Crystal & Space group & Case & Method & Bulk modulus [GPa] & expt. \\
\hline
AuGaO$_2$ & P6$_3$/mmc & - & PBEsol & 175 & - \\
antifluorite Na$_2$Te & - & - & LDA & 24 & - \\
Sc2SbP & P4/mmm & - & PET-OMAD-S (machine-learned potential) & 85 & - \\
Ta$_2$VCN$_2$ & Amm2 & - & PBEsol & 311 & - \\
antiperovskite CdCNi$_3$ & - & - & PET-OMAD-S (machine-learned potential) & 197 & - \\
LaMg$_2$Ge$_2$ & P$\bar{3}$m1 & - & MACE-MPA-0 (machine-learned potential) & 45 & - \\
ε-TiH2 & I4/mmm & at 3 GPa & PET-OMAD-S (machine-learned potential) & 160 & TiH2 (I4/mmm): bulk modulus 142 GPa (powder, synchrotron X-ray diffraction to 90 GPa) \\
ScNi & Pm$\bar{3}$m & - & PBEsol & 119 & - \\
Sc$_2$InN$_3$ & I4/mmm & - & PBEsol & 200 & - \\
bcc Na & - & - & r2SCAN & 8 & bulk modulus 6.6 GPa (single crystal, 299 K, from single-crystal elastic constants) \\
hcp Y & P63/mmc & - & PBEsol & 42 & bulk modulus 41 GPa (hcp) \\
LiNbO2 & P63/mmc & - & PBEsol & 166 & - \\
TaCoNiAl & P4mm & - & PBEsol & 209 & - \\
InI & Cmcm & - & PET-OMAD-S (machine-learned potential) & 19 & - \\
SiGe & P-3m1 & +2% biaxial strain in the (0001) plane & PBEsol & 70 & - \\
Mg4Te3Se & Cm & - & PET-OMAD-S (machine-learned potential) & 37 & - \\
wurtzite HgS & - & - & PET-OMAD-S (machine-learned potential) & 58 & HgS (cinnabar, P3121): bulk modulus 19.4 GPa (diamond-anvil powder XRD) \\
SnH$_2$ & I4/mmm & - & PBEsol & 49 & - \\
PdRh & P4/mmm & - & PBEsol & 248 & Rh0.5Pd0.5 (fcc solid solution, Fm-3m): bulk modulus 223 GPa (300 K, synchrotron XRD in diamond anvil cell) \\
ZrVB$_2$ & P4/mmm & - & SevenNet-l3i5 (machine-learned potential) & 161 & - \\
M'-type YTaO$_4$ & - & - & PET-OMAD-S (machine-learned potential) & 148 & - \\
B1 HfC & - & - & PET-OMAD-S (machine-learned potential) & 227 & bulk modulus 241 GPa (298 K) \\
ScGa$_3$N$_4$ & Cm & - & PBEsol & 172 & - \\
InScN2 & P-4m2 & - & PET-OMat-S (machine-learned potential) & 126 & - \\
ZrRuPtSi$_2$ & I$\bar{4}$m2 & - & PBEsol & 209 & - \\
HfNbC2 & P4/mmm & - & PBEsol & 284 & - \\
ZnHgS2 & P-4m2 & - & PBEsol & 69 & - \\
InGaPAs & R3m & - & LDA & 74 & - \\
GaAl$_2$PN$_2$ & P3m1 & - & PET-OMAD-S (machine-learned potential) & 132 & - \\
HgTe & F$\bar{4}$3m & - & PET-OMAD-S (machine-learned potential) & 37 & bulk modulus 43 GPa (zincblende) \\
Heusler TiCu2In & Fm-3m & - & PET-OMAD-S (machine-learned potential) & 125 & - \\
AuAgLi2 & Fm-3m & - & vdW-DF-cx & 58 & - \\